{"formula": "C1 V2", "sg": "#164", "xc": "PBEsol", "min. optical phonon freq. at Γ (imag. as negative) [cm⁻¹]": 226.8}
{"formula": "germanium(II) sulfide", "sg": "#156", "xc": "LDA", "remark": "doubtful: it relaxed to a cell whose proportions differ from the given one's by over 8%", "volume [Å^3/atom]": 20.7, "experiment": "GeS (Pnma): volume 20.48 Å³/atom (diffraction)"}
{"formula": "Ca1 O4 Ru2 S2", "sg": "#5", "xc": "PBEsol+SOC", "density of electronic states g(E) within roughly 0.4 eV on either side of the Fermi level [states/eV per atom]": 0.700, "largest single-site spin moment (m_max) [μ_B]": 0.000}
{"formula": "Cl6 Hg1 Pt1", "sg": "#12", "xc": "rVV10", "volume [Å^3/atom]": 24.9}
{"formula": "Al5 Cu1 Zr1", "sg": "#123", "xc": "HISS", "remark": "without LO-TO splitting", "highest Γ-point phonon frequency [cm⁻¹]": 339}
{"formula": "ordered ZrW₀.₅Mo₀.₅", "sg": "#99", "xc": "LDA", "remark": "doubtful", "⟨vF⟩ [10⁵ m/s]": 4.286}
{"formula": "Br1 Cl1 I1 La1", "sg": "#6", "case": "[100], [010] shear strain component = +1.12%", "xc": "SevenNet-l3i5 (machine-learned potential)", "remark": "without LO-TO splitting", "highest Γ-point phonon frequency [cm⁻¹]": 195}
{"formula": "C3 Ge2 Si5", "sg": "#119", "case": "+0.8% (001) biaxial strain", "xc": "AM05", "density of electronic states g(E) within roughly 0.2 eV on either side of the Fermi level [states/eV per atom]": 0.146}
{"formula": "iron orthotantalate", "sg": "#22", "xc": "N12", "volume [Å^3/atom]": 12.0}
{"formula": "As6 Ga7 Sb1", "sg": "#160", "xc": "r2SCAN50+SOC", "calculated E_gap [eV]": 2.36}
{"formula": "ordered MoGe₀.₅Sn₀.₅", "sg": "#166", "xc": "rev-vdW-DF2", "formation energy [eV atom⁻¹]": 0.85}
{"formula": "gamma′-Pt₃Al", "case": "-0.8% (110) biaxial strain", "xc": "MEAM (force field)", "volume [Å^3/atom]": 14.4}
{"formula": "TiAg2In", "sg": "F-43m", "case": "on the lattice of ZrAg2In", "xc": "PBEsol", "room-temperature resistivity [uOhm cm]": 46.3}
{"formula": "Cd1 Y1", "sg": "#166", "xc": "PET-OMat-S (machine-learned potential)", "volume [Å^3/atom]": 26.4, "experiment": "Cd1 Y1 (Pm-3m): volume 25.72 Å³/atom (diffraction)"}
{"formula": "MnGaSn", "sg": "I4mm", "case": "on the lattice of MnAlSn", "xc": "r2SCAN", "min. optical phonon freq. at Γ (imag. as negative) [cm⁻¹]": 150.7}
{"formula": "Ag2 Se2 Sn1 Te1", "sg": "#36", "xc": "PBEsol", "formation energy [eV atom⁻¹]": -0.14}